Crystal  Symmetry  System  Functional  Remark  Result  lab value
ordered In₀.₅Ga₀.₅As  Fdd2, no. 43  -  GGA-PBEsol  -  energy relative to the Pmn21 order -6.232 meV/atom  -
Zr3Si3N8  R3  -4.5% biaxial strain in the (0001) plane  GGA-PBEsol  -  calculated band gap 2.64 eV  -
wurtzite AlN  P63mc  -  revPBE  without LO-TO splitting  highest zone-center phonon frequency 700 cm-1  AlN (F-43m): highest zone-centre phonon = 646 cm⁻¹ (film, infrared spectroscopic ellipsometry)
CoCuAl₂  P4/mmm, no. 123  -  r2SCAN meta-GGA  -  net magnetic moment 0.14 μB/atom  -